Simulation summary

Within HSE06, IrCo2Ni2Al5 [P4mm] is found to have a calculated bandgap energy of 0.00 eV.
Measurements on bulk CuAlTe2 (I-42d) find a band gap of 2.06 eV. An isolated sheet of copper aluminum ditelluride [Pm] (3L) was studied in HISS, where its calculated bandgap energy equals 2.02 eV.